Task: estimate the HSE06 result for Al1 Cs1 S4 Si1 (C2).
Answer: computed smallest direct band-gap energy Eg,dir 4.91 eV

Q: What does HSE06 give for Co2Si-type distrontium germanide?
A: The computed smallest direct band-gap energy Eg,dir is 0.79 eV.

Q: What does HSE06 give for Sb2SiO5 (Cmc21)?
A: The computed smallest direct band-gap energy Eg,dir is 4.37 eV.

Task: estimate the HSE06 result for lithium borohydride (F4̄3m).
Answer: computed smallest direct band-gap energy Eg,dir 7.95 eV

Task: estimate the HSE06 result for barium dititanate (C2).
Answer: computed smallest direct band-gap energy Eg,dir 4.21 eV

Task: estimate the HSE06 result for Cl1 Co1 F3 K1 (P4bm).
Answer: computed smallest direct band-gap energy Eg,dir 2.40 eV

Q: What does HSE06 give for O1 Se1 Sr1 Zn1 (P6₃mc)?
A: The computed smallest direct band-gap energy Eg,dir is 3.19 eV.

Task: estimate the HSE06 result for beta-zirconium nitride iodide.
Answer: computed smallest direct band-gap energy Eg,dir 2.76 eV

Task: estimate the HSE06 result for HgI2 (P-3m1).
Answer: computed smallest direct band-gap energy Eg,dir 2.40 eV
Experimentally, HgI2 (P42/nmc) has a band gap of 2.13 eV.

Task: estimate the HSE06 result for Ag1 Ca3 Na2 Sb3 (Amm2).
Answer: computed smallest direct band-gap energy Eg,dir 1.30 eV, density 4.28 g/cm³ and E_hull (compound itself excluded from the hull) -5 meV per atom

Task: estimate the HSE06 result for RbAsF4 (C2/c).
Answer: computed smallest direct band-gap energy Eg,dir 4.55 eV

Q: What does HSE06 give for PdBrF (P3m1)?
A: The computed smallest direct band-gap energy Eg,dir is 2.62 eV.